Calculated properties

Task: estimate the SG4 result for tetragonal scheelite BiVO4 (+2% biaxial strain parallel to (001)).
Answer: volume 12.8 Å^3/atom
As measured, unstrained BiVO4 (Pbcn) has a volume of 13.51 Å³/atom (diffraction).

Task: estimate the HSE06 hybrid DFT result for Y2LuAlO [P4/mmm] (pressurized to 15 GPa).
Answer: volume 18.0 Å^3/atom